[SevenNet-l3i5 (machine-learned potential)] Ag: volume = 18.1 Å³ per atom; vs measured: volume 17.06 Å³/atom (diffraction)
[DFT-HSE06] BeHg4Se5 in I-4, +0.8% biaxial strain in the (100) plane: theoretical smallest direct gap = 0.537 eV
[DFT-HSE06] CaNiCl4 in No. 140: theoretical smallest direct gap = 3.111 eV
[TM] ordered Mo0.5W0.5Si2 in No. 129, (001) biaxial strain, ε = +2%: volume = 13.7 Å³ per atom
[rVV10] C20H17N3O3 in No. 1, at 0.5 GPa: longest distance from C to its first shell of neighbours = 1.510 Å, change in volume = -3.338 %
[DFT-r2SCAN] Co6Ga5Al in Cmmm: lattice constant a = 4.016 Å, lattice constant b = 12.05 Å, lattice constant c = 5.680 Å, density = 8.807 g/cm³, mean distance to the nearest neighbour = 2.454 Å
[DFT-r2SCAN] PbHg4S5 in No. 139: density = 8.746 g/cm³, mean distance to the nearest neighbour = 2.714 Å, lattice constant a = 4.013 Å, mean distance from the Hg site to its 6 nearest neighbours = 2.802 Å
[DFT (LDA)] Sn6SSeTe4 in No. 8 (remark: doubtful: it includes the strain energy of another functional's geometry): formation energy = -0.21 eV per atom
[DFT-PBEsol] β-Si3N4, [0001] axis strained by -2.4%, remaining dimensions unchanged: lowest optical phonon at the zone centre (negative if imaginary) = 176.3 cm⁻¹, mean electronic relative permittivity = 4.278, long-wavelength refractive index (mean over directions) = 2.068, birefringence (extraordinary less ordinary index) = 0.004; vs measured: Si3N4 (β, P63/m): refractive index 2.05 (at 589 nm, least principal value, depends strongly on additives or impurities); unstrained Si3N4 (P63/m): electronic permittivity 4
[SevenNet-0 (machine-learned potential)] Pt2AgCu4 in No. 160: elastic constant C44 = 33.44 GPa, Poisson's ratio (Hill average) = 0.378, longitudinal speed of sound in a polycrystal = 4.120 km/s, transverse speed of sound in a polycrystal = 1.822 km/s, elastic Debye temperature = 253.3 K
[MACE-MPA-0 (machine-learned potential)] Al5B2P5As2 in No. 44: formation energy = -0.31 eV per atom
[MACE-MPA-0+D3(BJ) (machine-learned potential)] CdZn4Se4Te in R3m: volume = 24.9 Å³ per atom
[PET-MAD-S 1.6 (machine-learned potential)] PtAgF6 in No. 148, +1% [1-100] uniaxial strain: volume = 13.8 Å³ per atom
[DFT-r2SCAN] Ir5Ni in No. 38, at 4 GPa: longest distance from Ir to its first shell of neighbours = 2.767 Å, change in volume = -1.115 %
[optPBE-vdW] CaCu2AsSb in No. 156 (remark: without LO-TO splitting): highest zone-center phonon = 233 cm⁻¹
[r²SCAN+rVV10] CuNi2InSb in No. 156: theoretical band gap = 0.00 eV